{"compound": "PtMoS2Te2", "space_group": "P3m1, trigonal", "method": "r²SCAN+rVV10", "enthalpy of formation [eV per atom]": -0.3}
{"compound": "CuAgIn5Sn", "space_group": "P4mm, tetragonal", "method": "DFT (PBEsol)", "average volume per atom [Å3/atom]": 22}
{"compound": "HfGeTe4", "space_group": "Cmc21, orthorhombic", "system": "(010) plane strained biaxially by -0.75%", "method": "vdW-DF-cx", "remark": "doubtful: the gap is so narrow that the bands may be crossed or inverted", "calculated energy band gap [eV]": 0.1, "lab value": "unstrained HfGeTe4 (Cmc21): optical gap 0.6 eV (assuming an indirect gap, at room temperature, from a Tauc plot of absorption)"}
{"compound": "Mn3GaN", "space_group": "P4/mmm, tetragonal", "system": "+3% (001) biaxial strain, out-of-plane dimension fixed", "method": "DFT (PBEsol)", "remark": "not the ground state; doubtful: the cells may be in different spin or electronic states, so their differences needn't come from the stated change", "average nearest-neighbor distance [angstrom]": 2.053, "smallest first-neighbour distance of gallium [angstrom]": 2.674}
{"compound": "Co2SiO4", "space_group": "Fd-3m", "system": "-1.5% biaxial strain in the (001) plane", "method": "DFT (PBE)", "calculated energy band gap [eV]": 0.0}
{"compound": "Mg3CdO4", "space_group": "Pm-3m, cubic", "method": "SevenNet-0 (machine-learned potential)", "lowest q = 0 optical phonon frequency ν_opt (minus sign if imaginary) [cm^-1]": 122.8}
{"compound": "CoNiSi4", "space_group": "R-3m, rhombohedral", "system": "(10-10) plane strained biaxially by -2%", "method": "DFT (PBEsol)", "average volume per atom [Å3/atom]": 12}
{"compound": "Sc3GaN4", "space_group": "P4/mmm", "system": "on the lattice of Sc3InN4", "method": "hybrid DFT (HSE06)", "calculated E_g^dir [eV]": 1.362}
{"compound": "CoSe", "space_group": "P63/mmc, hexagonal", "system": "6 GPa", "method": "DFT (PBEsol)", "DOS within ~0.2 eV of E_F [states/eV per atom]": 0.873, "avg. Fermi velocity v_F [10⁵ m/s]": 3.648}
{"compound": "CuAu-ordered InGaSb2", "method": "DFT (r2SCAN)", "average volume per atom [Å3/atom]": 32}
{"compound": "Tl3AsS3", "space_group": "R3m, rhombohedral", "method": "WC", "calculated E_g^dir [eV]": 0.710}
{"compound": "W2S3Se", "space_group": "P-3m1, trigonal", "system": "(0001) plane strained biaxially by +2.4%", "method": "PBE+D3(BJ)", "perpendicular strain ε_⊥ along the (0001) normal [%]": -0.782}
{"compound": "SnGeO4", "space_group": "R-3m, rhombohedral", "system": "at the lattice parameters of SnSiO4", "method": "DFT (PBEsol)", "calculated E_g^dir [eV]": 3.107}
{"compound": "SnGeTe2", "space_group": "Pmn21, orthorhombic", "method": "DFT (PBE)", "remark": "doubtful", "DOS within ~0.2 eV of E_F [states/eV per atom]": 0.036}
{"compound": "AlCu", "space_group": "R-3m", "method": "DFT (PBEsol)", "volumetric mass density [g cm⁻³]": 5.643, "average nearest-neighbor distance [angstrom]": 2.582, "lattice parameter along the a axis [angstrom]": 2.748, "c-axis lattice parameter [angstrom]": 12.22, "⟨d⟩ from the Al site to its 12 NNs [angstrom]": 2.665, "lab value": "AlCu (body-centered orthorhombic): density 5.13 g/cm³"}
{"compound": "A15 Nb3Si", "space_group": "Pm-3n, cubic", "method": "DFT (r2SCAN)", "DOS within ~0.2 eV of E_F [states/eV per atom]": 1.264}
{"compound": "α-PbF2", "space_group": "Pnma, orthorhombic", "method": "DFT (r2SCAN)", "average volume per atom [Å3/atom]": 16, "lab value": "volume 15.91 Å³/atom (diffraction)"}
{"compound": "W4FeNiB4", "space_group": "C2/m, monoclinic", "method": "DFT (r2SCAN)", "remark": "doubtful: it includes the strain energy of another functional's geometry", "enthalpy of formation [eV per atom]": -0.4}
{"compound": "2H-CrSe2", "system": "(0001) plane strained biaxially by +1%", "method": "DFT (LDA)", "calculated energy band gap [eV]": 0.4, "lab value": "CrSe2 (1H (trigonal prismatic) monolayer, P63/mmc): band gap 0.75 eV (monolayer, film, nanostructure, scanning tunneling spectroscopy)"}
{"compound": "TiNb4VN6", "space_group": "P3m1, trigonal", "method": "MACE-MPA-0 (machine-learned potential)", "polycrystalline shear modulus in the Voigt-Reuss-Hill approximation [GPa]": 98.14, "modulus of elasticity (Hill average) [GPa]": 264.2, "stiffness matrix element C11 [GPa]": 419.8, "stiffness matrix element C12 [GPa]": 189.4, "stiffness matrix element C13 [GPa]": 251.4, "stiffness matrix element C33 [GPa]": 349.6}
{"compound": "InCuGa2O4", "space_group": "P-6m2, hexagonal", "method": "DFT (PBEsol)", "polycrystalline shear modulus in the Voigt-Reuss-Hill approximation [GPa]": 67.66, "modulus of elasticity (Hill average) [GPa]": 177.0, "stiffness matrix element C11 [GPa]": 251.5, "stiffness matrix element C12 [GPa]": 87.98, "stiffness matrix element C13 [GPa]": 77.58, "stiffness matrix element C33 [GPa]": 427.1}
{"compound": "Cs2AgYF6", "space_group": "Fm-3m", "method": "DFT (LDA)", "remark": "without LO-TO splitting", "ω_max(Γ) [cm^-1]": 524}
{"compound": "Ba2FeWO6 double perovskite", "space_group": "Fm-3m, cubic", "system": "+2% (001) biaxial strain, out-of-plane dimension fixed", "method": "DFT (PBEsol)", "calculated energy band gap [eV]": 0.0}
{"compound": "Ni3Ag3Sn2", "space_group": "Pmm2, orthorhombic", "system": "under uniaxial strain of -1.6% in the [001] direction", "method": "DFT (LDA)", "DOS within ~0.2 eV of E_F [states/eV per atom]": 0.634}
{"compound": "SnO2", "space_group": "P63/mmc, hexagonal", "method": "rigid-ion Morse (force field)", "average volume per atom [Å3/atom]": 29, "lab value": "SnO2 (P42/mnm): volume 11.91 Å³/atom (diffraction)"}
{"compound": "WReS2Te2", "space_group": "P-6m2, hexagonal", "method": "DFT (LDA)", "average volume per atom [Å3/atom]": 21}
{"compound": "double perovskite Cs2AgInBr6", "space_group": "Fm-3m", "system": "on the lattice of Cs2AgBiBr6", "method": "DFT (PBEsol)", "average nearest-neighbor distance [angstrom]": 2.991, "⟨d⟩ from the In site to its 6 NNs [angstrom]": 2.734}
{"compound": "Ni3Ga2Sn2", "space_group": "Cm, monoclinic", "method": "DFT (PBE)", "DOS within ~0.2 eV of E_F [states/eV per atom]": 0.480}
{"compound": "V4AlTe8", "space_group": "F-43m", "method": "optB88-vdW", "highest spin magnetic moment among all atomic sites [Bohr magnetons]": 1.550}
{"compound": "Zn2ScAl3O8", "space_group": "R-3m, rhombohedral", "method": "DFT (PBE)", "calculated E_g^dir [eV]": 3.530}
{"compound": "ZrTi3O8", "space_group": "Cm, monoclinic", "system": "(100) plane strained biaxially by +2.4%", "method": "rigid-ion Morse (force field)", "average volume per atom [Å3/atom]": 13}
{"compound": "Na3H6VO7", "space_group": "R3, rhombohedral", "method": "DFT (PBE)", "electron band mass [m₀]": 4.71}